{"formula": "GeHfO3", "sg": "Pm-3m, No. 221", "xc": "MACE-MPA-0 (machine-learned potential)", "cell volume per atom [A^3/atom]": 13.8}
{"formula": "Cu2O", "sg": "Pn-3m", "case": "+3% uniaxial strain along [111], other dimensions held", "xc": "GW (G0W0@PBE)", "calculated smallest valence-to-conduction band gap at the same k-point [eV]": 1.320, "measured": "unstrained Cu2O (Pn-3m): band gap = 2.1 eV (298 K)"}
{"formula": "CdCuSb", "sg": "F-43m", "xc": "HSEsol", "calculated Eg [eV]": 0.00}
{"formula": "Co3NiSi4 (cobalt nickel silicide)", "sg": "R3, No. 146", "case": "-4.5% uniaxial strain along [1-100]", "xc": "MACE-MPA-0 (machine-learned potential)", "cell volume per atom [A^3/atom]": 10.6}
{"formula": "Ga4AlAsPSb3", "sg": "Cm, No. 8", "xc": "DFT (PBE)", "cell volume per atom [A^3/atom]": 26.6}
{"formula": "ZrNiSn", "sg": "P-62m", "xc": "WC", "cell volume per atom [A^3/atom]": 17.6, "measured": "ZrNiSn (F-43m): volume = 19.04 Å³/atom (diffraction)"}
{"formula": "GeSi5N8", "sg": "Pm, No. 6", "case": "+2.4% uniaxial strain along [001]", "xc": "DFT (PBEsol)", "energy difference ΔE with respect to the unstrained lattice [meV per atom]": 5.792, "uniaxial stress (tension positive) [GPa]": 7.321}
{"formula": "WMoSe2Te2", "sg": "P-6m2", "case": "-2.25% biaxial strain in the (0001) plane, other dimensions held", "xc": "PBE+D3(BJ)", "remark": "doubtful", "total (electronic + ionic) dielectric constant": 18.4}
{"formula": "BP", "sg": "F-43m, No. 216", "case": "on the lattice of BAs", "xc": "DFT (PBE)", "total (electronic + ionic) dielectric constant": 9.4, "measured": "unstrained BP (F-43m): static permittivity = 11"}
{"formula": "Al3PN2", "sg": "Cmc2_1, No. 36", "xc": "HSE06@PBE", "calculated smallest valence-to-conduction band gap at the same k-point [eV]": 3.551}
{"formula": "PbSnS2 (lead tin sulfide)", "sg": "R-3m, No. 166", "xc": "DFT (PBEsol)", "second-order elastic constant C44 [GPa]": 52.28}
{"formula": "Y2SSe2", "sg": "P-6m2, No. 187", "xc": "MACE-MPA-0 (machine-learned potential)", "isotropic shear modulus μ (Hill approximation) [GPa]": 15.49, "Hill-averaged Young's modulus [GPa]": 41.92, "second-order elastic constant C11 [GPa]": 88.47, "second-order elastic constant C12 [GPa]": 67.06, "second-order elastic constant C13 [GPa]": -1.47, "second-order elastic constant C33 [GPa]": 124.1}
{"formula": "In3PSb2", "sg": "I4/mmm", "xc": "r2SCAN meta-GGA", "cell volume per atom [A^3/atom]": 25.9}
{"formula": "MoV3O8 (molybdenum vanadium oxide)", "sg": "Cm, No. 8", "case": "at 12 GPa", "xc": "DFT-LDA", "DOS within ~0.4 eV of EF [states/eV per atom]": 0.353}
{"formula": "GeSi3O8", "sg": "Cmmm", "xc": "DFT-LDA", "electron effective mass m* [mₑ]": 0.49}
{"formula": "ZnGeTi2O6", "sg": "R3, No. 146", "case": "-1% biaxial strain in the (0001) plane", "xc": "DFT (PBE)", "electron effective mass m* [mₑ]": 1.73}